First-principles data

Q: What does r²SCAN give for zinc-blende ZnTe (+0.5% [111] uniaxial strain)?
A: The lowest q = 0 optical phonon frequency ν_opt (minus sign if imaginary) is 174.5 cm⁻¹, the directionally averaged lattice thermal conductivity κL at room temperature is 19.18 W/m-K, the in-plane (⊥ c) lattice thermal conductivity at room temperature is 19.15 W/m-K, the κph ∥ c at room temperature is 19.25 W/m-K and the orientation-averaged phonon thermal conductivity at room temperature for isotopically pure material is 20.03 W/m-K.
Experiment gives unstrained ZnTe (F-43m) a thermal conductivity of 0.18 W/(cm K), or 18 W/(m K) (300 K, lattice part). Experiment gives unstrained ZnTe (cubic, F-43m) a thermal conductivity of 0.18 W/(cm K) (300 K).

Q: What does r²SCAN give for lanthanum copper oxysulfide (LaCuOS) (space group P4/nmm, #129) (P = 5 GPa)?
A: The low-frequency dielectric constant is 17.6.

Q: What does r2SCAN+D3(BJ)-ATM give for Sr4YSc7O16 (space group Pm) (remark: doubtful: it includes the strain energy of another functional's geometry)?
A: The formation energy per atom is -3.69 eV/atom.

Task: estimate the GGA-PBEsol result for Hf1 Mn1 Pd2 (space group I4/mmm, #139).
Answer: theoretical bandgap energy 0.00 eV

Q: What does GGA-PBEsol give for Au1 Sr4 Zn1 (space group P4/mmm, #123) (remark: without LO-TO splitting)?
A: The top zone-centre optical mode is 123 cm⁻¹.

Q: What does r²SCAN give for ordered In0.5Al2.5N2As (space group R3, #146) (biaxial ε∥ = +0.8%, (0001) plane)?
A: The strain-induced change in total energy is 1.661 meV per atom and the mean biaxial stress (tension positive) is 2.089 GPa.

Task: estimate the r²SCAN result for Cd1 Mg5 S1 Se3 Te2 (space group Pmm2, #25).
Answer: formation energy per atom -1.17 eV/atom

Task: estimate the r2SCAN+D3(BJ) result for Cu1 Ir2 Pt1 (space group Fm-3m, #225).
Answer: volume 13.9 Å3/atom

Task: estimate the PET-OMat-S (machine-learned potential) result for PtAuIn (space group Imma).
Answer: volume 21.6 Å3/atom

Task: estimate the r2SCAN+SOC result for Hf1 N3 Y2 (space group C2/m, #12).
Answer: volume 13.4 Å3/atom

Task: estimate the GFN1-xTB (tight binding) result for rhombohedral graphite (C) (space group R-3m) (+1% uniaxial strain along [11-20]).
Answer: lowest q = 0 optical phonon frequency ν_opt (minus sign if imaginary) 768.0 cm⁻¹

Task: estimate the PET-OMat-S (machine-learned potential) result for ordered Ge0.5Si2.5N4 (space group F-43m, #216) (-0.8% [111] uniaxial strain).
Answer: strain-induced change in total energy 1.181 meV per atom and uniaxial normal stress (compression negative) -5.394 GPa

Q: What does HSE give for Al4 Co5 Si1 (space group P4/mmm, #123)?
A: The D(E) averaged from about 0.2 eV below to about 0.2 eV above EF is 0.220 states/eV per atom, the spin polarization near the Fermi level is 12.55 % and the maximum local spin moment is 0.970 Bohr magnetons.

Q: What does HSE give for ordered In0.5Ga0.25Al0.25P (space group Cm, #8)?
A: The highest zone-center phonon frequency of the computed cell is 426.9 cm⁻¹.

Task: estimate the GGA-PBEsol result for C1 Nb1 Sn1 Ti1 (space group P-3m1, #164) (at the lattice parameters of TiNbGaC).
Answer: phonon resistivity ρph perpendicular to c at room temperature 10.63 μΩ·cm, phonon contribution to the c-axis resistivity at room temperature 44.75 μΩ·cm, electron-phonon coupling strength λ 0.323 and electron mean free path at room temperature 9.378 nm

Q: What does LDA give for H1 I2 K1 (space group P63/mmc, #194) (remark: doubtful: it includes the strain energy of another functional's geometry)?
A: The formation energy per atom is -0.98 eV/atom.

Q: What does vdW-DF3-opt1 give for As1 Be1 Na1 (space group P63/mmc, #194)?
A: The volume is 18.5 Å3/atom.
In the lab, it shows a volume of 18.85 Å³/atom (diffraction).

Q: What does r2SCAN+D3(BJ) give for Al1 S6 Sb2 Sc1 (space group R3m, #160)?
A: The volume is 22.0 Å3/atom.

Q: What does GGA-PBEsol give for chromium gallium carbide (Cr2GaC) (space group C2/m, #12) (remark: doubtful: it relaxed to a cell whose proportions differ from the given one's by over 8%)?
A: The formation energy per atom is -0.15 eV/atom.

Task: estimate the GGA-PBEsol result for rhombohedral perovskite potassium metaniobate (biaxial ε∥ = +1.6%, (11-20) plane).
Answer: strain-induced change in total energy 4.521 meV per atom and mean biaxial stress (tension positive) 3.687 GPa

Task: estimate the PET-OMAD-S (machine-learned potential) result for ordered CuAl0.5Ga0.5Te2 (space group I-4, #82).
Answer: shear sound speed (polycrystalline) 1.966 km/s and elastic-constant Debye temperature TD 218.7 K

Task: estimate the MACE-MPA-0 (machine-learned potential) result for Lu1 Sb1 Se1 (space group I4/mmm, #139).
Answer: volume 24.9 Å3/atom

Q: What does r²SCAN give for β-strontium carbodiimide?
A: The volume is 17.2 Å3/atom.
When it is measured, the volume is 17.12 Å³/atom (293 K, diffraction).

Task: estimate the revPBE0 result for ordered MgZr0.5Ti0.5O3 (space group C2/m, #12).
Answer: theoretical minimum direct energy gap 4.678 eV

Task: estimate the r²SCAN result for Pb3 S4 Sr1 (space group R-3m, #166) (+0.5% [1-100] uniaxial strain).
Answer: ⟨ε⊥⟩ -0.149 %

Task: estimate the r²SCAN result for CrRh4 (space group I4/m) (+1% uniaxial strain along [100]).
Answer: c lattice constant 3.792 Å, mass per unit volume 11.24 g/cm³, average nearest-neighbor distance ⟨dNN⟩ 2.669 Å, minimum first-shell distance around Cr 2.672 Å, longest center-to-vertex distance in the Cr coordination polyhedron 2.694 Å and ⟨ε⊥⟩ -0.281 %

Task: estimate the HSE result for ordered CdSiP0.5Sb0.5As (space group C2, #5) (+2% [010] uniaxial strain).
Answer: theoretical bandgap energy 1.20 eV

Task: estimate the DSH+SOC result for Ac1 Lu1 S3 (space group Cmcm, #63).
Answer: theoretical bandgap energy 2.16 eV

Task: estimate the GGA-PBEsol result for Ge2 La1 Pd1 Zn1 (space group I-4m2, #119).
Answer: volume 18.8 Å3/atom

Q: What does r²SCAN give for Be1 Cd4 Mg1 Se2 Te4 (space group C2, #5) (+2% [010] uniaxial strain)?
A: The strain-induced change in total energy is 1.086 meV per atom and the uniaxial normal stress (compression negative) is 0.591 GPa.

Task: estimate the HSE result for B5 N4 P1 (space group Imm2, #44).
Answer: theoretical bandgap energy 1.23 eV

Task: estimate the MACE-MPA-0 (machine-learned potential) result for Na3 Se4 Ta1 (space group I-42m, #121) (remark: without LO-TO splitting).
Answer: top zone-centre optical mode 261 cm⁻¹